Simulation summary

As measured, WP (Pnma) has a = 5.732, b = 3.249, c = 6.225 Å (single crystal, 120 K, single-crystal XRD, on the paper's own axes). As measured, unstrained WP (MnP-type, Pnma) has a density of 12.3 g/cm³. Calculations on MnP-type WP [Pnma] (+2% biaxial strain in the (010) plane) with DFT-r2SCAN yield a lattice parameter a of 5.852 Å, a b lattice parameter of 3.218 Å, a c of 6.331 Å, a calculated density of 11.97 g/cm^3, a mean nearest-neighbour (NN) spacing of 2.484 Å and a smallest first-neighbour distance of phosphorus of 2.484 Å.
With DFT-r2SCAN, we obtain for Mg2PtPd [Cmmm, no. 65] a lattice parameter a of 6.043 Å, a b lattice parameter of 6.843 Å, a c of 3.003 Å, a calculated density of 9.362 g/cm^3 and a mean nearest-neighbour (NN) spacing of 2.732 Å.
With DFT-r2SCAN, we obtain for Ge3Si [Pmma] (+1.5% biaxial strain in the (010) plane) a lattice parameter a of 4.029 Å, a b lattice parameter of 3.947 Å, a c of 11.36 Å, a calculated density of 4.523 g/cm^3, a mean nearest-neighbour (NN) spacing of 2.434 Å and a smallest first-neighbour distance of silicon of 2.419 Å.
Measurements on CoSb3 (skutterudite, Im-3) at ambient pressure find a = 9.039 Å (298 K) and a density of 7.64 g/cm³ (298 K, X-ray density). Calculations on CoSb3 (cobalt triantimonide) [Im-3, no. 204] (at 1.5 GPa) with DFT-r2SCAN yield a lattice parameter a of 9.009 Å, a calculated density of 7.708 g/cm^3, a mean nearest-neighbour (NN) spacing of 2.514 Å, a smallest first-neighbour distance of antimony of 2.514 Å, a maximum first-shell bond length around antimony of 2.514 Å and a volume change of -1.548 %.
Calculations on MgCdS2 [R3m, no. 160] (at 3 GPa) with DFT-r2SCAN yield a lattice parameter a of 4.019 Å, a c of 19.67 Å, a calculated density of 3.636 g/cm^3, a mean nearest-neighbour (NN) spacing of 2.434 Å, a smallest first-neighbour distance of sulfur of 2.404 Å and a maximum first-shell bond length around sulfur of 2.510 Å.
In the lab, CdCO3 (R-3c) shows a = 4.92, c = 16.298 Å (calcite type (otavite), 299 K, X-ray diffraction) and a density of 5.024 g/cm³ (otavite, from X-ray cell). With DFT-r2SCAN, we obtain for otavite (cadmium(II) carbonate) [R-3c, no. 167] a lattice parameter a of 4.964 Å, a c of 16.28 Å, a calculated density of 4.944 g/cm^3, a mean nearest-neighbour (NN) spacing of 1.494 Å, a smallest first-neighbour distance of cadmium of 2.305 Å and a maximum first-shell bond length around cadmium of 2.305 Å.
Calculations on SnGe [P63mc] (+0.5% uniaxial strain along [0001]) with DFT-r2SCAN yield a lattice parameter a of 4.314 Å, a c of 7.154 Å, a calculated density of 5.512 g/cm^3, a mean nearest-neighbour (NN) spacing of 2.650 Å, a smallest first-neighbour distance of germanium of 2.650 Å and a maximum first-shell bond length around germanium of 2.671 Å.
Calculations on Ba3S2Te [P-3m1, no. 164] with DFT-r2SCAN yield a lattice parameter a of 4.678 Å, a c of 11.53 Å, a calculated density of 4.587 g/cm^3 and a mean nearest-neighbour (NN) spacing of 3.282 Å.
Calculations on TiTaCu [P4/nmm, no. 129] (at 3 GPa) with DFT-r2SCAN yield a lattice parameter a of 3.189 Å, a c of 8.961 Å, a calculated density of 10.65 g/cm^3, a mean nearest-neighbour (NN) spacing of 2.667 Å, a smallest first-neighbour distance of copper of 2.579 Å and a maximum first-shell bond length around copper of 2.646 Å.
Calculations on CdBe7S5Se3 [P3m1, no. 156] (+0.5% biaxial strain in the (0001) plane) with DFT-r2SCAN yield a lattice parameter a of 3.608 Å, a c of 23.82 Å, a calculated density of 3.541 g/cm^3, a mean nearest-neighbour (NN) spacing of 2.164 Å, a smallest first-neighbour distance of beryllium of 2.084 Å and a maximum first-shell bond length around beryllium of 2.227 Å.
Calculations on MoWGe4 [Cmmm, no. 65] with DFT-r2SCAN yield a lattice parameter a of 4.696 Å, a b lattice parameter of 8.184 Å, a c of 4.698 Å, a calculated density of 10.49 g/cm^3, a mean nearest-neighbour (NN) spacing of 2.666 Å and a smallest first-neighbour distance of molybdenum of 2.696 Å.
Calculations on Mg4AuTl [I422, no. 97] with DFT-r2SCAN yield a lattice parameter a of 6.712 Å, a c of 5.902 Å, a calculated density of 6.227 g/cm^3 and a mean nearest-neighbour (NN) spacing of 2.896 Å.
Measurements on unstrained Ti3Pd5 (tetragonal tP8, P4/mmm) find a = 3.263, c = 11.436 Å. With DFT-r2SCAN, we obtain for Ti3Pd5 [P4/mmm, no. 123] (+3% biaxial strain in the (001) plane) a lattice parameter a of 3.374 Å, a c of 11.16 Å, a calculated density of 8.831 g/cm^3, a mean nearest-neighbour (NN) spacing of 2.683 Å, a smallest first-neighbour distance of palladium of 2.660 Å and a maximum first-shell bond length around palladium of 3.374 Å.
Calculations on MnRh2Al3 [P4/mmm, no. 123] (+0.75% biaxial strain in the (001) plane) with DFT-r2SCAN yield a lattice parameter a of 2.946 Å, a c of 9.297 Å, a calculated density of 7.032 g/cm^3, a mean nearest-neighbour (NN) spacing of 2.587 Å, a smallest first-neighbour distance of manganese of 2.635 Å and a maximum first-shell bond length around manganese of 2.635 Å.
Calculations on SiSn [Cm, no. 8] (at 3 GPa) with DFT-r2SCAN yield a lattice parameter a of 13.84 Å, a b lattice parameter of 4.147 Å, a c of 5.937 Å, a calculated density of 4.733 g/cm^3, a mean nearest-neighbour (NN) spacing of 2.458 Å and a smallest first-neighbour distance of tin of 2.562 Å.
Measurements on OsOCl2 (Immm) find a = 3.575 Å (on the paper's own axes). With r²SCAN+D3(BJ), we obtain for OsOCl2 [Immm] a lattice parameter a of 3.591 Å, a b lattice parameter of 3.686 Å, a c of 11.13 Å, a calculated density of 6.250 g/cm^3 and a mean nearest-neighbour (NN) spacing of 2.117 Å.
Calculations on InGa3AlN5 [R3m, no. 160] (-0.8% biaxial strain in the (0001) plane) with DFT-HSE06 yield a lattice parameter a of 3.200 Å, a c of 39.94 Å, a calculated density of 5.920 g/cm^3, a mean nearest-neighbour (NN) spacing of 1.938 Å, a smallest first-neighbour distance of gallium of 1.916 Å and a maximum first-shell bond length around gallium of 1.962 Å.
With DFT-r2SCAN, we obtain for HfTiAg2 [P4mm, no. 99] a lattice parameter a of 3.345 Å, a c of 6.468 Å, a calculated density of 10.14 g/cm^3 and a mean nearest-neighbour (NN) spacing of 2.831 Å.
With DFT-r2SCAN, we obtain for GaAlAsSb [Pmm2, no. 25] a lattice parameter a of 4.184 Å, a b lattice parameter of 4.189 Å, a c of 5.922 Å, a calculated density of 4.693 g/cm^3 and a mean nearest-neighbour (NN) spacing of 2.530 Å.
With DFT-PBEsol, we obtain for Ni6Ge2Si [P-62m, no. 189] a lattice parameter a of 6.396 Å, a c of 2.870 Å, a calculated density of 8.585 g/cm^3 and a mean nearest-neighbour (NN) spacing of 2.327 Å.
With DFT-HSE06, we obtain for Pb4SnSTe4 [R-3m] (+1% biaxial strain in the (10-10) plane) a lattice parameter a of 4.488 Å, a c of 55.74 Å, a calculated density of 7.566 g/cm^3, a mean nearest-neighbour (NN) spacing of 3.156 Å, a smallest first-neighbour distance of sulfur of 3.024 Å and a maximum first-shell bond length around sulfur of 3.065 Å.
With DFT-r2SCAN, we obtain for MgHg4STe4 [I-4m2, no. 119] (at 4.5 GPa) a lattice parameter a of 4.460 Å, a c of 30.52 Å, a calculated density of 7.490 g/cm^3, a mean nearest-neighbour (NN) spacing of 2.677 Å, a smallest first-neighbour distance of mercury of 2.556 Å and a maximum first-shell bond length around mercury of 2.766 Å.
As measured, unstrained MgTe (P63mc) has a = 4.54, c = 7.395 Å. As measured, unstrained MgTe (hexagonal, P63mc) has a density of 3.86 g/cm³. Calculations on wurtzite MgTe [P63mc] (-1% uniaxial strain along [11-20]) with DFT-r2SCAN yield a lattice parameter a of 4.580 Å, a c of 7.473 Å, a calculated density of 3.743 g/cm^3, a mean nearest-neighbour (NN) spacing of 2.794 Å, a smallest first-neighbour distance of magnesium of 2.794 Å and a maximum first-shell bond length around magnesium of 2.803 Å.
With DFT-r2SCAN, we obtain for TaV2Ru [F-43m, no. 216] a lattice parameter a of 6.128 Å, a calculated density of 11.08 g/cm^3 and a mean nearest-neighbour (NN) spacing of 2.653 Å.